Simulation summary

r²SCAN+rVV10 run on C16H14IN5 in #4 finished: distance to the next valence band = 0.00 eV
DFT-r2SCAN run on La6NiIr2Pt in #146 finished: field gradient Vzz (Ni) = -2.48 ×10²¹ V/m², field gradient's asymmetry (Ni) = 0.00, quadrupole coupling size (Ni) = 9.71 MHz, highest NQR line (Ni) = 4.86 MHz
DFT-r2SCAN run on Y4CrGa12 in #229 finished: nearest neighbours (Cr–Ga) = 2.59 Å, nearest neighbours (Ga–Ga) = 2.75 Å, nearest neighbours (Y–Ga) = 3.04 Å
r²SCAN+rVV10 run on Cs2H2Cl3F in #42 finished: hole mass (along b) = 0.66 m_e, hole mass (along a) = 7.8 m_e, hole mass (along c) = 24 m_e
DFT-r2SCAN run on LaIrSi3 in #107 finished: volume = 18.1 Å³ per atom [measured: volume 18.04 Å³/atom (diffraction)]
r²SCAN+rVV10 run on Tl3Pu2HfSe6 in #12 finished: plasma frequency = 0.69 eV, rms Fermi velocity = 0.91 ×10⁵ m/s, resistivity times mean free path = 107 ×10⁻¹⁶ Ω m², lowest plasma frequency = 0.27 eV, highest plasma frequency = 1.03 eV, resistivity times mean free path along best axis = 52.1 ×10⁻¹⁶ Ω m²
r²SCAN+rVV10 run on B1 thorium monoarsenide finished: mean Bader charge (Th) = 1.83 e, mean Bader charge (As) = -1.83 e
DFT-r2SCAN run on La2IrSi in P21/m finished: resistivity times mean free path along worst axis = 34.3 ×10⁻¹⁶ Ω m²
r²SCAN+rVV10 run on BaVSe3 in #11 finished: other spins edge below the valence band top = 0.13 eV, other spins edge above the conduction band bottom = 0.49 eV
DFT-r2SCAN run on TiNiPtIn in #216 finished: interband ε2 (3 eV) = 21, interband ε2 (5 eV) = 11
r²SCAN+rVV10 run on RbCd4AsP2 in #166 finished: bulk over shear modulus = 1.84, longitudinal sound speed = 3.78 km/s, transverse sound speed = 2.12 km/s, mean sound speed = 2.36 km/s, Debye temperature = 239 K, minimum lattice thermal conductivity = 0.52 W/(m K)
DFT-r2SCAN run on Na3CeSb2S6 in C2/m finished: other spins edge below the valence band top = 1.10 eV, other spins edge above the conduction band bottom = 0.05 eV
DFT-r2SCAN run on Ti5NbN6 in #12 finished: bulk modulus = 301 GPa
r²SCAN+U run on SrTiVO5 in #15 finished: electron mass (at 11° from [10−1]) = 1.3 m_e, electron mass (along b) = 1.3 m_e, electron mass (at 6° from [101]) = 1.4 m_e
DFT-r2SCAN run on Ta2WMo8 in #12 finished: field gradient Vzz (Ta) = -4.49 ×10²¹ V/m², field gradient's asymmetry (Ta) = 0.52, quadrupole coupling size (Ta) = 344 MHz, highest NQR line (Ta) = 71.7 MHz, field gradient Vzz (W) = 1.53 ×10²¹ V/m², field gradient's asymmetry (W) = 0.46
DFT-r2SCAN run on lanthanum(III) hydride (LaH3) in #225 finished: mean electron effective mass = 0.66 electron masses
DFT-HSE06 run on Cs3Cr2SnCl9 in C2 finished: calculated least direct gap = 2.12 eV, calculated band gap with spin-orbit coupling = 2.12 eV
DFT-r2SCAN run on Pt3Cu5 in #12 finished: electrons per atom (filled shells, Pt 5d) = 9.2, band centre from the Fermi level (filled shells, Pt 5d) = -3.11 eV, electrons per atom (filled shells, Cu 3d) = 9.7, band centre from the Fermi level (filled shells, Cu 3d) = -2.45 eV
r²SCAN+rVV10 run on RbBaBiBr6 in #163 finished: formation energy = -1.62 eV per atom
DFT-r2SCAN run on Mn2PdAu2 in C2/m finished: plasma frequency = 4.00 eV, rms Fermi velocity = 5.35 ×10⁵ m/s, resistivity times mean free path = 17.7 ×10⁻¹⁶ Ω m², lowest plasma frequency = 3.39 eV, highest plasma frequency = 4.48 eV, resistivity times mean free path along best axis = 14.5 ×10⁻¹⁶ Ω m²
DFT-r2SCAN run on HfNbCu2Si4 in #99 finished: states at the Fermi level = 0.17 per eV per atom
r²SCAN+rVV10 run on SrCaAg2Cl6 in #146 finished: field gradient Vzz (Sr) = 1.07 ×10²¹ V/m², field gradient's asymmetry (Sr) = 0.00, quadrupole coupling size (Sr) = 7.87 MHz, highest NQR line (Sr) = 1.31 MHz, field gradient Vzz (Ca) = 0.139 ×10²¹ V/m², field gradient's asymmetry (Ca) = 0.00
DFT-r2SCAN run on MnAu2Zn3 in #65 finished: shear modulus = 36.0 GPa, Young's modulus = 98.2 GPa, Poisson ratio = 0.36, density = 11.8 g/cm³, hydrostatic bulk modulus = 120 GPa, universal anisotropy index = 1.1
r²SCAN+rVV10 run on C7H5BrN2S in #2 finished: electrons per atom (filled shells, C 2p) = 2.7, band centre from the valence band top (filled shells, C 2p) = -4.79 eV, electrons per atom (filled shells, H 1s) = 0.7, band centre from the valence band top (filled shells, H 1s) = -6.55 eV, electrons per atom (filled shells, N 2p) = 3.4, band centre from the valence band top (filled shells, N 2p) = -4.59 eV